crystal  space group  system  functional  remark  result  experiment
Rb₆SBr₄  #167  (123̄2) surface  r2SCAN+rVV10  -  surface energy γ 0.23 J/m²  -
Ni₂SiO₄ olivine  -  -  r2SCAN+U+rVV10  -  elastic shear modulus 82 GPa; Young's modulus (Y) 211 GPa  shear modulus 80 GPa (olivine, single crystal, 298 K, isotropic average)
NiAs-type ZrTe  #194  (101̄1) surface  r2SCAN+rVV10  -  surface energy γ 1.05 J/m²  -
CuC₃N₃H₄Cl  #2  -  r2SCAN+rVV10  -  theoretical density 2.33 g/cm^3; energy relative to competing phases 238 meV/atom; atomization energy per atom 4.48 eV per atom  -
ZnHfO3  R-3c  -  HSE06  -  net spin moment 0.00 μB per atom  -
Sc₁₁Mg₉Ni₄  #65  -  r2SCAN+rVV10  -  volume per atom 20.5 Å³ per atom  -
Fe₅Ga₃Ge₂  #12  -  r2SCAN  -  theoretical density 8.02 g/cm^3; energy relative to competing phases 167 meV/atom; atomization energy per atom 3.89 eV per atom; electronic DOS g(EF) 0.48 per eV per atom  -
MgVSi₂O₆  #15  -  r2SCAN+U  -  largest local moment 2.22 Bohr magnetons; μ0M 0.00 T; energy by which FM order is favored over the best competing order -120 meV per magnetic atom  -
iseite (Mn₂Mo₃O₈)  -  -  r2SCAN, with HSE06's ε∞  -  static relative permittivity 14.0  -
Ti₃V₃Ge₅  #12  (100) surface  RPBE  -  RPBE molecular adsorption energy of H₂O -1.01 eV  -
BaPd₃Au₂  #65  (201) surface  r2SCAN  -  surface energy γ 1.10 J/m²  -
Ca₁₂Al₁₄O₃₃  #82  -  r2SCAN  -  elastic shear modulus 54 GPa; Young's modulus (Y) 138 GPa  -
Ag₂GaAlO₄  #7  neutral vacancy on the O sublattice  HSE06  -  net magnetic moment of the vacancy supercell relative to the pristine supercell 0.00 Bohr magnetons  -
NaCaAlSi₂O₇  #4  -  r2SCAN  -  net spin moment 0.00 μB per atom  -
Hg₈Cd₃TiTe₁₂  #1  (010) surface  r2SCAN+rVV10  -  surface energy γ 0.29 J/m²  -
Ta2NbC2  R-3m  (01-15) surface  PET-MAD, on structures that it relaxed and DFT didn't  on (01−15), with the saddle 0.59 eV below the gas  Ea(H₂O(g) dissociative adsorption, MLIP//MLIP) 0.00 eV  -
BeCdSn₂As₄  #121  -  HSE06 with spin-orbit coupling  -  theoretical Eg 0.55 eV  -
NaAlSe₂  #140  -  DD-r2SCANH with spin-orbit coupling  -  DD-r2SCANH minimum direct gap minus fundamental gap 0.18 eV  -
Mg2Rh5SiB2  P4/mbm  -  r2SCAN  -  volume per atom 12.4 Å³ per atom  -
Ag24NbP7Se32  Cm  -  r2SCANh  -  theoretical SOC-corrected band gap 1.52 eV; theoretical density 5.67 g/cm^3; energy relative to competing phases 10 meV/atom  -
Sr₃Nb₂O₈  #166  -  HSE06  -  theoretical lowest direct bandgap 5.89 eV; theoretical SOC-corrected band gap 5.84 eV; theoretical density 4.67 g/cm^3; energy relative to competing phases 50 meV/atom  -
BaSe₃  #113  -  r2SCAN+rVV10  -  enthalpy of formation -1.26 eV per atom  -
Sr₂Pt(OH)₈  #14  (100) surface  HSE06, as a correction to r2SCAN  -  electron affinity (EA) from the HSE06 hybrid functional 1.48 eV; HSE06 ionisation potential (IP) for the lowest-energy facet 6.16 eV  -
Tl₃AgTe₂  #14  -  r2SCAN+rVV10  -  elastic shear modulus 10 GPa; Young's modulus (Y) 28 GPa  -
Rb2SnAs2Se6  P-3  -  r2SCAN+rVV10  -  enthalpy of formation -0.67 eV per atom  -
PdGa₈Ge₃Br₃₂  #12  -  HSE06+D3  -  theoretical Eg 2.00 eV  -
gamma-GeTe  Pnma  -  r2SCAN+rVV10  -  incompressibility 29 GPa  GeTe (R3m): bulk modulus 36.7 GPa (resonant ultrasound spectroscopy at room temperature)
Mg3CdO4  Pmn21  -  derived from HSE06, and from the study of doping limits (r2SCAN, against HSE06's band edges)  -  Fermi energy range ΔEF between the two doping limits 4.43 eV  -
K2ZrTe3  P21/c  (110) surface  r2SCAN+rVV10  -  surface energy γ 0.31 J/m²  -
zinc-blende InAs  #216  -  a search for surface states (r2SCAN+rVV10)  -  theoretical intrusion of empty surface bands into the bulk gap 0.00 eV; theoretical band gap narrowing due to occupied surface states 0.00 eV; theoretical total in-gap energy width of surface states 0.00 eV  -
Pd6S  P-31c  -  r2SCAN+rVV10  -  elastic shear modulus 35 GPa; Young's modulus (Y) 99 GPa  -
KNaGdNbO₅  #129  -  r2SCAN  -  incompressibility 86 GPa  -